We ran PBEsol on monoclinic TaNbO5 [No. 10] and found that its average volume per atom is 17.2 Å³/atom. We ran PBE on the (001) surface of monoclinic ZrO2 [P21/c] (5.3 Å film) (remark: doubtful: a label or description may not fit the structure that was computed) and found that its ionisation energy is 7.04 eV. When the (11-20) surface of CuPt-ordered Ga2PAs [R3m] (4.0 Å film) is calculated with LDA, the ionisation energy is 5.53 eV. When the (100) facet of orthorhombic ordered ZnSe0.5Te0.5 [No. 31] (6.2 Å slab) is calculated with HSE06@PBE, the ionisation energy is 6.19 eV. When a sheet of graphite (C) [P63/mmc] (1 layer) is calculated with LDA (remark: doubtful: differences from other cells or methods may come from unequal k-meshes, smearings or other settings), the cleavage energy Ecl is 0.17 J m-2. We ran PBEsol on a neutral v_S center (site 1 of 4) in trigonal ordered Mg0.25Zn0.75S [No. 156] (32-atom simulation cell, +1% equibiaxial strain parallel to (0001)) and found that its mean outward relaxation of the nearest neighbours around the defect is -0.185 Å and its displacement d_max of the most displaced host atom is 0.666 Å. When beta-trisilicon tetranitride [No. 176] is calculated with r2SCAN, the theoretical band-gap energy is 4.94 eV. Experiment gives Si3N4 (amorphous) a band gap of 5.0 eV (298 K). We ran r2SCAN on a sheet of BN [P-6m2] (2 layers) (remark: doubtful) and found that its ionisation energy is 6.10 eV. When an Al_Sn center in rhombohedral MgSnO3 (magnesium metastannate) [No. 160] (+2% biaxial strain in the (0001) plane (indexed on the ordered cell), 1 in 7) is calculated with LDA, the cell spin magnetic moment is 1 μB and the highest spin moment of any atom is 0.107 μB. We ran HSE06 on the (100) facet of tetragonal ordered Sc0.75Ga0.25N [No. 139] (9.0 Å slab) and found that its ionisation energy is 4.39 eV. We ran HSE06@PBE on the (100) facet of orthorhombic ordered InSe0.5S0.5 [No. 31] (4.0 Å slab) and found that its ionisation energy is 5.83 eV. When tetragonal Sc2BiO4Cl [No. 123] is calculated with PBEsol, the formation energy per atom is -2.55 eV/atom. When a Br_O center in α-platinic oxide [No. 164] (substitution level 1/18) is calculated with PBE+D3(BJ), the length of lattice vector a is 3.168 Å, the mean dopant–neighbour distance over the 3 closest atoms is 2.466 Å and the relative variation of the volume per atom is 11.56 %. When B9GeAl2Sb12 [P3m1] (middle pair) is calculated with r2SCAN (remark: doubtful: the cells may differ in a second way, such as a distortion that only some of them made, so their differences needn't come from the stated change), the N(E) within ~0.4 eV of EF is 0.152 states/eV per atom. When W3MoS8 [Imm2] is calculated with HSE06@PBE, the theoretical largest Eg near the Fermi energy is 1.343 eV and the theoretical ε(lowest unoccupied) − ε(highest occupied) is 1.343 eV. Experiment gives Mo0.25W0.75S2 (alloy, P63/mmc) an optical gap of 1.9 eV (1 layer, reflectance contrast at room temperature). When Cu12AlZnBi2 [P-6m2] is calculated with r2SCAN, the average volume per atom is 13.9 Å³/atom. When the (11-20) facet of WC-type zirconium monosulfide (5.2 Å slab) is calculated with PW91, the workfunction is 3.33 eV. We ran MACE-MPA-0+D3(BJ) (machine-learned potential) on triclinic ordered Hg0.25Mg0.125Zn0.625S0.5Te0.5 [No. 1] and found that its G_VRH is 14.09 GPa, its Hill-averaged Young's modulus is 38.47 GPa, its highest Γ-point phonon frequency of the simulation cell is 281.8 cm^-1, its mixing energy relative to HgZn3S2Te2 and HgMg3S2Te2 in the Cm structure is -11.79 meV atom⁻¹, its Poisson's ratio (Hill) is 0.366 and its polycrystalline longitudinal sound velocity is 3.429 km s⁻¹. When Si3Ge5 [P-43m] is calculated with GFN1-xTB (tight binding), the theoretical band-gap energy is 0.24 eV. When the (110) surface of Nb2Cr2CN [P4mm] (4.3 Å film) is calculated with PBEsol (remark: doubtful), the workfunction is 4.05 eV. We ran PBEsol on the (11-20) facet of CuPt-type In0.5Al0.5P (8.1 Å slab) and found that its conduction band minimum below the vacuum level is 4.12 eV. We ran PBEsol on the (0001) surface of α-Ga2O3 [R-3c] (13.4 Å film) and found that its surface formation energy is 1.10 J m-2. When ZrGeHf4O12 [I222] is calculated with MACE-MPA-0 (machine-learned potential), the highest Γ-point phonon frequency of the simulation cell is 890.8 cm^-1 and the mixing energy relative to GeHf2O6 and ZrHf2O6 in the C222 structure is -1.131 meV atom⁻¹. When the (100) surface of YTiSi [P4/nmm] (4.0 Å film) is calculated with r2SCAN (remark: doubtful: it includes the strain energy of another functional's geometry), the surface formation energy is 1.54 J m-2.